HSEsol gives ordered Ge0.5Sn0.5O2 [P63mc] (with the lattice vectors of GeTiO4) a theoretical smallest direct gap of 5.022 eV.
SevenNet-0 (machine-learned potential) gives Pb2FeNbO6 [P4/mmm] (ε_[001] = +1%, uniaxial) (remark: not the ground state) an energy relative to the unstrained cell of 0.668 meV/atom and a uniaxial stress, positive in tension of 1.583 GPa.
Measurements on Bi2S3 (Pnma) find a volume of 25.35 Å³/atom (diffraction). PET-OMat-S+D3(BJ) (machine-learned potential) gives Bi2S3 [R-3m] a volume of 25.5 Å³ per atom.
PET-OMat-S (machine-learned potential) predicts that CuGaSSe [Cc] (-0.75% (001) biaxial strain) has an energy relative to the unstrained cell of 0.558 meV/atom and a mean in-plane stress, positive in tension of -0.597 GPa.
PBE+D3(BJ) gives WSSe [P-3m1] a volume of 18.6 Å³ per atom.
When HgIn2S4 (Fd-3m) at ambient pressure is measured, the volume is 22.57 Å³/atom (diffraction). SevenNet-0 (machine-learned potential) predicts that HgIn2S4 [I-4] (P = 2 GPa) has a volume of 25.6 Å³ per atom.
LDA gives GdCl3 [P63/m] (+1% uniaxial strain along [0001]) a largest spin moment on one atom of 6.934 μB.
PET-MAD-S 1.6 (machine-learned potential) gives BaTiF6 [P2/m] a formation energy of -3.49 eV per atom.
r2SCAN predicts that CoNiSi4 [R-3m] (-1% (0001) biaxial strain) has a strain normal to the (0001) plane of 0.569 %.
Experimentally, GeO2 (P42/mnm) has a highest zone-centre phonon of 870 cm⁻¹ (rutile, single crystal, nonpolarized backscattering Raman). PW91 gives tetragonal GeO2 (remark: without LO-TO splitting) a highest zone-center phonon frequency of 777 cm⁻¹.
Experiment gives unstrained SrTiO3 (cubic perovskite, Pm-3m) a highest zone-centre phonon of 546 cm⁻¹ (earlier experimental reports). PBE gives SrTiO3 [Amm2] (ε_[001] = +3%, uniaxial) (remark: without LO-TO splitting) a highest zone-center phonon frequency of 573 cm⁻¹.
PBEsol predicts that monoclinic InGaO3 (+3% (010) biaxial strain) has a lattice constant a of 13.39 Å, a lattice constant b of 3.174 Å, a lattice constant c of 6.200 Å, a density of 5.988 g/cm³, a mean distance to the nearest neighbour of 1.923 Å and a shortest distance from Ga to its first shell of neighbours of 1.855 Å.